1T-HfS₂, no spin by rev-vdW-DF2 => theoretical min. direct gap 1.78 eV
Mo3S7Cl4 (P21/c) by HSE => theoretical min. direct gap 2.73 eV
Hf2ZrN4 (Pnma) by HSE => theoretical min. direct gap 0.60 eV, theoretical band gap including spin-orbit coupling 0.60 eV
VKO₃ (Pbcm, no. 57) by HSE => theoretical min. direct gap 4.62 eV; vs observed: band gap 3.1 eV (powder, 295 K, diffuse reflectance)